DFT results

Crystal & Symmetry & Case & Theory & Remark & Maximum zone-center phonon frequency (no LO-TO splitting) [cm⁻¹] & measured \\
\hline
CaZnGa2Al & I-4m2 & +1.5% biaxial strain in the (001) plane & HISS & without LO-TO splitting & 273 & - \\
Sr2CuO2I & R-3m, No. 166 & - & DFT-PBEsol & without LO-TO splitting & 642 & - \\
Al7NP6 & I-4m2 & - & PET-OMAD-S (machine-learned potential) & without LO-TO splitting & 526 & - \\
Li2ScTlS2Se2 & P1, No. 1 & -2.25% axial strain along [010] at fixed cross-section & DFT-PBEsol & without LO-TO splitting & 387 & - \\
Ti2PtNiAl2 & P-6m2, No. 187 & - & EAM (force field) & without LO-TO splitting & 319 & - \\
ε-InSe & P-6m2 & - & HSE06+D3 & without LO-TO splitting & 230 & highest zone-centre phonon 226 cm⁻¹ (Raman scattering) \\
AgRhSe2 & R-3m, No. 166 & - & DFT-PBEsol & without LO-TO splitting & 220 & - \\
Zr4CdAg & P4/mmm, No. 123 & - & DFT-PBEsol & without LO-TO splitting & 188 & - \\